First-principles data

## CrB4 in Immm, V substituting for Cr, 25% V
rSCAN results
density of states within about 0.4 eV of the Fermi energy: 0.180 states/eV per atom

## tetragonal MnIn₂O₄ in I4₁/amd, no. 141
r²SCAN+rVV10 results
maximum local spin moment: 4.080 Bohr magnetons

## monoclinic LaCu₂InO₄ (010) in C2/m, no. 12, 5.5 Å thick film
DFT-PBE results
IP: 3.9 eV

## trigonal ordered WS₁.₂₅Se₀.₇₅ in P3m1, no. 156
HSE06@PBE results
theoretical largest Eg near the Fermi energy: 0.931 eV
theoretical highest occupied to lowest unoccupied eigenvalue gap: 0.931 eV

## trigonal MgHgZnTe₃ (112̄0) in P3m1, no. 156, 4.5 Å thick film
DFT-r2SCAN results
surface energy γ: 0.2 J m⁻²

## orthorhombic LiBC₅ (010) in Amm2, no. 38, 7.6 Å thick film
PBEsol+D3 results
IP: 5.1 eV

## monoclinic BiSb₅Se₃Te₆ in Cm, no. 8, 2D sheet, 1 monolayer
PBE+D3(BJ) results
formation energy per atom: -0.1 eV atom⁻¹

## Co in Fd-3m, (001) surface, 7.6 Å film
DFT-PBEsol results
density of states within about 0.2 eV of the Fermi energy: 1.284 states/eV per atom
spin polarisation near the Fermi level: -74.94 %
maximum local spin moment: 1.869 Bohr magnetons

## monoclinic ordered AlP₀.₅As₀.₅ in Cm, no. 8
DFT-r2SCAN results
theoretical band gap: 1.8 eV

## orthorhombic GaAl₂AsSb₂ (010) in Imm2, no. 44, 12.7 Å thick film
rSCAN results
CBM depth below vacuum: 4.3 eV

## TaMoS3Te in P3m1, Bi substituting for Ta, 1 in 4
DFT-PBEsol results
density of states within about 0.4 eV of the Fermi energy: 0.233 states/eV per atom

## monoclinic TaNbO₅ in C2/m, no. 12
DFT-r2SCAN results
average volume per atom: 14 A^3/atom

## Al5P2As3 in Cm
DFT-PBEsol results
theoretical largest Eg near the Fermi energy: 1.300 eV
theoretical highest occupied to lowest unoccupied eigenvalue gap: 1.300 eV

## orthorhombic ordered W₀.₅Mo₀.₅Te₂ in Pmn2₁, no. 31, 2D sheet, 1 monolayer
DFT (LDA) results
remark: doubtful: it includes the strain energy of another functional's geometry
cleavage energy Ecl: 0.2 J m⁻²

## beta-gallium(III) oxide (100) in C2/m, no. 12, 6.1 Å thick film
HSE06@PBE results
theoretical smallest valence-to-conduction band gap at the same k-point: 3.692 eV
measured: bulk Ga2O3 (β, C2/m): smallest direct gap = 4.9 eV (ARPES)

## cadmium silicon phosphide, (112̄0)-oriented slab, ~8 Å thick, indexed on the ordered crystal's axes
DFT-PBEsol results
theoretical smallest valence-to-conduction band gap at the same k-point: 0.704 eV

## BaCr2As2 in I4/mmm, (101) surface, 3.8 Å film
SevenNet-l3i5 (machine-learned potential) results
remark: not the ground state
surface energy γ: 0.8 J m⁻²

## SiO2, (0001) film, about 7 Å thick
DFT-r2SCAN results
CBM depth below vacuum: 4.7 eV

## HfPdSi in Pnma, (010) surface, 7.7 Å film
PET-OMat-S+D3(BJ) (machine-learned potential) results
surface energy γ: 2.8 J m⁻²

## GeCSi6 in Cm
DFT-r2SCAN results
density of states within about 0.4 eV of the Fermi energy: 0.079 states/eV per atom
mixing energy relative to GeSi₃ and CSi₃ in the Cm structure: 133.4 meV per atom

## monoclinic CuAl₆ in C2/m, no. 12, neutral Al vacancy (V_Al) (next to 11 Al and 1 Cu), simulation box of 28 atoms
DFT-PBE results
density of states within about 0.4 eV of the Fermi energy: 0.393 states/eV per atom

## Mo3Se2S4 in P1, sheet, 1 layer
PBE+D3(BJ) results
CBM depth below vacuum: 3.9 eV

## Au in Fm-3m
DFT-PBE results
average volume per atom: 18 A^3/atom
measured: volume = 16.96 Å³/atom (diffraction)

## monoclinic MoReS₄ in Cm, no. 8
PBE+D3(BJ) results
lattice parameter a: 12.14 Å
cell parameter along the b axis: 3.115 Å
c-axis lattice parameter: 5.455 Å
density: 6.685 g/cm^3
mean distance to the closest neighbouring atom: 2.385 Å
lattice angle β of the conventional cell: 98.70 deg

## GeSiO4 in I-4, Ga substituting for Si, 1 in 5
PBEsol+D3 results
theoretical largest Eg near the Fermi energy: 4.138 eV
theoretical highest occupied to lowest unoccupied eigenvalue gap: 0.000 eV

## BaSrF2ClI in Pm, Te substituting for Cl (9-fold site), 25% Te
RPBE results
total magnetic moment per cell: 1 Bohr magnetons
maximum local spin moment: 0.404 Bohr magnetons

## L12 PdAu3 in Pm-3m, (111) surface, 7.0 Å film
DFT-PBE results
remark: doubtful: it includes the strain energy of another functional's geometry
surface energy γ: 0.8 J m⁻²

## rhombohedral ordered ScIn₀.₅Al₀.₅O₃ in R3, no. 146
DFT-PBEsol results
theoretical largest Eg near the Fermi energy: 3.792 eV
theoretical highest occupied to lowest unoccupied eigenvalue gap: 3.792 eV

## ordered TaSe₁.₅S₀.₅, 2D sheet
DFT-PBE results
WF: 5.5 eV

## orthorhombic W₂MoS₃O₆ in Cmmm, no. 65
DFT-PBE results
formation energy per atom: -1.2 eV atom⁻¹

## thorite (thorium silicate), neutral Th vacancy (V_Th), simulation box of 36 atoms
rev-vdW-DF2 results
total magnetic moment per cell: 1.953 Bohr magnetons
maximum local spin moment: 0.305 Bohr magnetons

## monoclinic ordered GeS₀.₂₅Se₀.₇₅ in Pm, no. 6, substitutional Al on the Ge site (Al_Ge) (site 4 of 4), 25% Al substitution
r²SCAN+rVV10 results
mean distance between the dopant and its 3 nearest neighbours: 2.414 Å